First-principles data

According to revPBE, Ni (Fm-3m) has an elastic constant C12 of 149.9 GPa, an elastic constant C44 of 127.0 GPa, a largest spin moment on one atom of 0.715 μB, a Poisson's ratio (Hill average) of 0.289, a longitudinal speed of sound in a polycrystal of 5.952 km/s and a transverse speed of sound in a polycrystal of 3.241 km/s. When Ni (Fm-3m) is measured, the C12 is 152 GPa (single crystal, 298 K), the C44 is 125 GPa (single crystal, 300 K), the ordered moment is 0.62 μB (for Ni, neutron scattering), the Poisson's ratio is 0.31 (polycrystal, 295 K), the longitudinal speed of sound is 5.63 km/s (293 K, isotropic solid) and the transverse speed of sound is 3 km/s (approximate).
At the PBEsol level, α-iron shows an elastic constant C12 of 166.2 GPa, an elastic constant C44 of 125.4 GPa, a largest spin moment on one atom of 2.084 μB, a Poisson's ratio (Hill average) of 0.296, a longitudinal speed of sound in a polycrystal of 6.409 km/s and a transverse speed of sound in a polycrystal of 3.450 km/s. In the lab, it shows a C12 of 141 GPa (α, bcc, single crystal, 298 K), a C44 of 116 GPa (bcc, 250 K), an ordered moment of 2.18 μB (for Fe, spin moment, 3d plus 4s, neutron diffraction), a Poisson's ratio of 0.28 (welded), a longitudinal speed of sound of 5.81 km/s (polycrystal, 300 K) and a transverse speed of sound of 3.2 km/s (isotropic average).